orthorhombic Cd2S3SeZn2 (Cmm2, #35), uniaxial strain ∥ [010]: +1.2%; r2SCAN+D3(BJ); theoretical bandgap 1.66 eV
CsKPdCl4 (Pmmm), +1.5% biaxial strain in the (001) plane; DFT (LDA); theoretical bandgap 1.52 eV
chalcopyrite ZnSiP2 (I-42d), +2% biaxial strain in the (100) plane, other dimensions held; DD-r2SCANH; theoretical bandgap 2.12 eV; vs experimental value: unstrained ZnSiP2 (I-42d): band gap 2.07 eV (experimental pseudodirect gap quoted from Landolt-Börnstein)
trigonal K2Sb2Th (P-3m1, #164); DFT-HSE06; Debye temperature (elastic) 160.1 K
Ti3In (Pm-3n); DFT (LDA); DOS within ~0.2 eV of E_F 1.258 states/eV per atom
tetragonal Ag2CuMg (I4/mmm, #139), under biaxial strain of +2.4% in the (110) plane; EAM (force field); atomic volume 17.5 Å³/atom
monoclinic CaO2 (C2/c, #15), -4.5% biaxial strain in (001), no Poisson relaxation; DFT-HSE06; theoretical min. direct gap 5.326 eV
orthorhombic CuV2 (Fmmm, #69); DFT-HSE06; minimum optical phonon frequency ω_min at the Γ point (imaginary modes negative) 111.5 cm-1
A15 V3Ga (Pm-3n); GW (G0W0 from PBEsol); theoretical bandgap 0.00 eV; vs experimental value: band gap 0 eV (β, Cr3Si type, a metal, no gap)
hexagonal BaPbSe2 (P6_3/mmc, #194), using the BaCaSe2 cell parameters; SG4; minimum optical phonon frequency ω_min at the Γ point (imaginary modes negative) 36.45 cm-1
NaBiSeTe (R3m); mBEEF; enthalpy of formation -0.66 eV/atom
orthorhombic Pb3Se4Sr (Cmmm, #65); DFT-PBEsol; atomic volume 28.9 Å³/atom
tetragonal CaIr2NbTi (I-4m2, #119); PET-OMat-S (machine-learned potential); incompressibility 134 GPa
monoclinic Cu2HgSSnTe3 (Cm, #8), P = 1.5 GPa; DFT-HSE06; atomic volume 27.3 Å³/atom
orthorhombic CSi5Sn2 (Cmm2, #35); DFT-PBEsol; incompressibility 87 GPa
rhombohedral Br3SnTl (R-3, #148); MVS (remark: doubtful); average electron effective mass 0.77 m_0
rhombohedral O6SiSnZn2 (R3, #146), +3.6% biaxial strain in (11-20), no Poisson relaxation; r2SCAN+rVV10; total energy per atom referenced to zero strain 37.62 meV/atom; avg. in-plane stress (+ = tension) 15.76 GPa
cubic HgLi2Se (Fm-3m, #225); PET-MAD-S 1.6 (machine-learned potential); second-order elastic constant C11 69.52 GPa; second-order elastic constant C12 10.26 GPa; second-order elastic constant C44 -9.22 GPa
trigonal As4Bi2Ga3In3 (P3m1, #156); DFT-r2SCAN; D_calc 6.139 g/cc; mean nearest-neighbor separation 2.590 Å; unit-cell edge length a 4.313 Å; unit-cell edge length c 21.35 Å; average of the 4 shortest interatomic distances from the Bi site 2.767 Å
rock salt PbS, uniaxial strain ∥ [110]: -0.5%; MACE-MPA-0 (machine-learned potential); atomic volume 27.2 Å³/atom; vs experimental value: unstrained PbS (Fm-3m): volume 25.98 Å³/atom (200 K, diffraction)
trigonal Cl3Cs2K (P-3m1, #164), using the Cs2KBr3 cell parameters; evGW@r2SCAN; theoretical bandgap 8.39 eV
orthorhombic Al2In2NP3 (Pmm2, #25), uniaxial strain ∥ [010]: +3%; DFT-HSE06; atomic volume 20.1 Å³/atom
triclinic HfS2Se2Ti (P1, #1); PET-OMAD-S+D3(BJ) (machine-learned potential); maximum phonon frequency at Γ (simulation cell) 339.8 cm-1
triclinic S2Se3TeZn6 (P1, #1), uniaxial strain ∥ [001]: -0.75%; DFT-r2SCAN; total energy per atom referenced to zero strain 0.334 meV/atom; uniaxial stress (tension positive) -0.630 GPa
CuHg2AlSe4 (I-42m); DFT (LDA); atomic volume 24.1 Å³/atom
tetragonal Ba3FInO4 (I4/mcm, #140); SevenNet-l3i5 (machine-learned potential); second-order elastic constant C44 16.19 GPa; Poisson's ratio (Voigt–Reuss–Hill average) 0.345; polycrystalline longitudinal elastic wave velocity v_l 4.084 km/s; polycrystalline shear wave velocity 1.986 km/s; Debye temperature (elastic) 248.9 K
monoclinic Ag2CsH5K2 (C2/m, #12), using the CsK2Na2H5 cell parameters; HSE12s+SOC; theoretical min. direct gap 2.668 eV
Ti2MoAu (Fm-3m); DFT-r2SCAN (remark: doubtful: the average over energy may be far from the value at the Fermi level itself, and can even change the other way); DOS within ~0.2 eV of E_F 0.924 states/eV per atom
K2CdGeTe4 (I-4); r2SCAN+SOC; enthalpy of formation -0.69 eV/atom
TaNb2VC4 (P3m1); PET-OMat-S (machine-learned potential) (remark: doubtful: the cell is unstable against strain in DFT); second-order elastic constant C11 250.1 GPa; second-order elastic constant C12 331.2 GPa; second-order elastic constant C13 111.7 GPa; second-order elastic constant C33 324.3 GPa; second-order elastic constant C44 98.01 GPa
orthorhombic Mo5Nb3 (Cmmm, #65); DFT-r2SCAN; DOS within ~0.2 eV of E_F 0.525 states/eV per atom
monoclinic LiSe2 (P2_1/c, #14); PET-MAD-S 1.6 (machine-learned potential) (remark: without LO-TO splitting); top zone-centre optical mode 356 cm-1